[SevenNet-0 (machine-learned potential)] Zn7V [Fm-3m, #225]: formation energy = -0.05 eV/atom
[r2SCAN] CoCsBr3 [P6_3/mmc, #194]: calculated band gap = 0.77 eV
[PBEsol] ZnCdSeTe [Pmm2, #25]: hole mass (harmonic mean over directions) = 0.147 m_e, shear modulus (Hill average) = 19.40 GPa, Young's modulus (Hill average) = 51.74 GPa, Poisson's ratio (Hill average) = 0.333, longitudinal speed of sound in a polycrystal = 3.678 km/s
[HSE06] Co2CrGaO6 [R3], +1.6% biaxial strain in the (0001) plane: largest spin moment on one atom = 2.831 μB, median energy of the optical transitions = 4.727 eV
[r2SCAN] Ru2W3 [R-3m, #166]: volume = 15.2 Å³/atom
[PBEsol] Ta7Mo [I4/mmm]: density of states within about 0.2 eV of the Fermi level = 1.190 states/eV per atom
[rVV10] C8H7ClO2Ru [P-1, #2], at 4 GPa (remark: doubtful: the cell isn't fully relaxed): electron effective mass = 2.68 m_e
[rev-vdW-DF2] InAlCl6 [C2/c, #15]: density = 3.018 g/cm³, mean distance to the nearest neighbour = 2.411 Å, lattice constant a = 11.96 Å, lattice constant b = 10.82 Å, lattice constant c = 6.116 Å, β of the conventional cell = 99.70 °
[MVS] RhKSe2 [R-3m, #166]: hole mass (harmonic mean over directions) = 1.302 m_e
[AK13] AsOF [P2_1, #4], +0.5% biaxial strain in the (010) plane: electron effective mass = 1.49 m_e
[PBEsol] Al4B2As5Sb [P3m1] (remark: without LO-TO splitting): highest zone-center phonon = 648 cm-1
[PBEsol] In2ZnTi3 [P4/mmm, #123] (remark: without LO-TO splitting): highest zone-center phonon = 241 cm-1
[HSE06+D3(BJ)] C3H6N10O3 [P1, #1], at 2 GPa: volume = 8.7 Å³/atom [observed: C3H6N10O3 (P1) at ambient pressure: volume 9.53 Å³/atom (296 K, diffraction)]
[rev-vdW-DF2] WSi2 [Pnma, #62], -1.6% biaxial strain in the (001) plane: density of states within about 0.4 eV of the Fermi level = 0.106 states/eV per atom
[PBEsol] Hg3PbTe4 [Amm2, #38], Imm2 order: density = 7.313 g/cm³, mean distance to the nearest neighbour = 2.866 Å, lattice constant a = 4.665 Å, lattice constant b = 9.619 Å, lattice constant c = 13.35 Å
[PBEsol] SnAlMn [P4/nmm, #129]: Poisson's ratio (Hill average) = 0.246, longitudinal speed of sound in a polycrystal = 5.067 km/s, transverse speed of sound in a polycrystal = 2.942 km/s, elastic Debye temperature = 379.1 K